We ran r2SCAN+U on iron sesquioxide (Fe2O3) in Pnnm and found that its maximum atomic magnetic moment μ_max is 3.76 μB, its spontaneous magnetization is 0.00 T and its energy gain of the FM state over the most stable alternative spin configuration is -288 meV per magnetic atom. Experimentally, Fe2O3 (α, R-3c) has an ordered moment of 4.9 μB (for Fe, 4.2 K). Experimentally, Fe2O3 (γ) has a saturation magnetisation of 0.478 T (298 K). We ran r2SCAN+rVV10 on Ba3FeTe2I4 in P42/m and found that its maximum atomic magnetic moment μ_max is 3.33 μB, its spontaneous magnetization is 0.00 T and its energy gain of the FM state over the most stable alternative spin configuration is -1 meV per magnetic atom. We ran r2SCAN on MnFeCoB in F-43m and found that its maximum atomic magnetic moment μ_max is 2.59 μB, its spontaneous magnetization is 0.00 T, its Fermi-level spin polarization magnitude is 0.0 % and its energy gain of the FM state over the most stable alternative spin configuration is -16 meV per magnetic atom. When T′-phase praseodymium cuprate is calculated with r2SCAN (remark: 4f moments left out), the maximum atomic magnetic moment μ_max is 0.48 μB, the spontaneous magnetization is 0.00 T and the energy gain of the FM state over the most stable alternative spin configuration is -44 meV per magnetic atom. When Pr2CuO4 (I4/mmm) is measured, the ordered moment is 0.4 μB (for Cu, neutron scattering). We ran r2SCAN on MnGaSiN3 in Cc (remark: the magnetic order is undecided) and found that its maximum atomic magnetic moment μ_max is 3.83 μB, its spontaneous magnetization is 0.00 T and its energy gain of the FM state over the most stable alternative spin configuration is -159.7 meV per magnetic atom. We ran r2SCAN+U on Ca2NiWO6 in P21/c and found that its maximum atomic magnetic moment μ_max is 1.71 μB, its spontaneous magnetization is 0.00 T and its energy gain of the FM state over the most stable alternative spin configuration is -10.2 meV per magnetic atom. When Ca2NiWO6 (P21/c) is measured, the ordered moment is 1.94 μB (for Ni, 10 K, neutron powder diffraction). We ran r2SCAN on RbMnTe2 in I-4m2 and found that its maximum atomic magnetic moment μ_max is 4.16 μB, its spontaneous magnetization is 0.33 T, its Fermi-level spin polarization magnitude is 100 % and its energy gain of the FM state over the most stable alternative spin configuration is 31 meV per magnetic atom. When MnV2O5 in Cc is calculated with r2SCAN+U (remark: the magnetic order is undecided), the maximum atomic magnetic moment μ_max is 3.92 μB, the spontaneous magnetization is 0.97 T and the energy gain of the FM state over the most stable alternative spin configuration is 1 meV per magnetic atom. We ran r2SCAN+U on Mn3O4(OH)2 in Cm and found that its maximum atomic magnetic moment μ_max is 4.03 μB, its spontaneous magnetization is 1.34 T and its energy gain of the FM state over the most stable alternative spin configuration is 17 meV per magnetic atom. We ran r2SCAN+U on MnSe2O5 in C2/c and found that its maximum atomic magnetic moment μ_max is 4.26 μB, its spontaneous magnetization is 0.00 T and its energy gain of the FM state over the most stable alternative spin configuration is -3 meV per magnetic atom. When YFe2B2 in I4/mmm is calculated with r2SCAN (remark: the magnetic order is undecided), the maximum atomic magnetic moment μ_max is 1.70 μB, the spontaneous magnetization is 0.58 T, the Fermi-level spin polarization magnitude is 5 % and the energy gain of the FM state over the most stable alternative spin configuration is 0.0 meV per magnetic atom. We ran r2SCAN on GdCu4Al in Cmmm and found that its maximum atomic magnetic moment μ_max is 7.12 μB, its spontaneous magnetization is 0.00 T, its Fermi-level spin polarization magnitude is 0.0 % and its energy gain of the FM state over the most stable alternative spin configuration is -28 meV per magnetic atom. When Sc3Co2ZnIn3 in P-6 is calculated with r2SCAN (remark: the magnetic order is undecided), the maximum atomic magnetic moment μ_max is 1.13 μB, the spontaneous magnetization is 0.05 T, the Fermi-level spin polarization magnitude is 20 % and the energy gain of the FM state over the most stable alternative spin configuration is -9 meV per magnetic atom. When KCo2In9 in P6/mmm is calculated with r2SCAN, the maximum atomic magnetic moment μ_max is 0.66 μB, the spontaneous magnetization is 0.00 T, the Fermi-level spin polarization magnitude is 0.0 % and the energy gain of the FM state over the most stable alternative spin configuration is -6 meV per magnetic atom. We ran r2SCAN on Cu3Mn2In3Te8 in C2 and found that its maximum atomic magnetic moment μ_max is 4.35 μB, its spontaneous magnetization is 0.00 T and its energy gain of the FM state over the most stable alternative spin configuration is -11 meV per magnetic atom. We ran r2SCAN on MnSb2Se4 in C2/m and found that its maximum atomic magnetic moment μ_max is 4.39 μB, its spontaneous magnetization is 0.00 T and its energy gain of the FM state over the most stable alternative spin configuration is -11 meV per magnetic atom. When LiEuOSe in P4/nmm is calculated with r2SCAN (remark: the magnetic order is undecided), the maximum atomic magnetic moment μ_max is 6.04 μB, the spontaneous magnetization is 0.99 T, the Fermi-level spin polarization magnitude is 89 % and the energy gain of the FM state over the most stable alternative spin configuration is 3 meV per magnetic atom. We ran r2SCAN on AgMn2FeS4 in I-42m and found that its maximum atomic magnetic moment μ_max is 4.08 μB, its spontaneous magnetization is 0.35 T and its energy gain of the FM state over the most stable alternative spin configuration is -331 meV per magnetic atom. We ran r2SCAN on LiFePt2 in P4/mmm and found that its maximum atomic magnetic moment μ_max is 3.44 μB, its spontaneous magnetization is 0.00 T, its Fermi-level spin polarization magnitude is 0.0 % and its energy gain of the FM state over the most stable alternative spin configuration is -169 meV per magnetic atom. When potassium nonachlorodimolybdate(III) (K3Mo2Cl9) in R3 is calculated with r2SCAN+U+rVV10, the maximum atomic magnetic moment μ_max is 2.03 μB, the spontaneous magnetization is 0.00 T and the energy gain of the FM state over the most stable alternative spin configuration is -57 meV per magnetic atom. We ran r2SCAN+U+rVV10 on MgFe2Br6 in Pnnm and found that its maximum atomic magnetic moment μ_max is 3.64 μB, its spontaneous magnetization is 0.00 T and its energy gain of the FM state over the most stable alternative spin configuration is -16 meV per magnetic atom. When Li3Fe2GaO6 in P-3m1 is calculated with r2SCAN+U, the maximum atomic magnetic moment μ_max is 4.00 μB, the spontaneous magnetization is 0.00 T and the energy gain of the FM state over the most stable alternative spin configuration is -2 meV per magnetic atom. When Mg2CoFeO4 in Imma is calculated with r2SCAN+U, the maximum atomic magnetic moment μ_max is 3.50 μB, the spontaneous magnetization is 1.06 T and the energy gain of the FM state over the most stable alternative spin configuration is 8 meV per magnetic atom. We ran r2SCAN+U+rVV10 on Mn5Cl8 in P-3m1 (remark: the magnetic order is undecided) and found that its maximum atomic magnetic moment μ_max is 4.49 μB, its spontaneous magnetization is 0.20 T and its energy gain of the FM state over the most stable alternative spin configuration is -126 meV per magnetic atom.